First-principles data

formula; space group; case; method; remark; result; measured
calcite-type NiCO3; -; +0.5% (0001) biaxial strain; PBEsol; -; largest spin moment on one atom 1.521 μB; NiCO3 (R-3c): ordered moment 1.9 μB (for Ni, at 4.5 K, by neutron diffraction, on a powder)
Zr4PtZn; C2/m, No. 12; +1% (001) biaxial strain; MACE-MPA-0 (machine-learned potential); -; volume 20 Å³/atom; -
BAlN2; P-4m2, No. 115; -; GW (G0W0@PBE); -; calculated smallest direct gap 4.474 eV; -
HfVSi2; Pmn21; -; PBE; doubtful: it includes the strain energy of another functional's geometry; energy of formation -0.6 eV/atom; -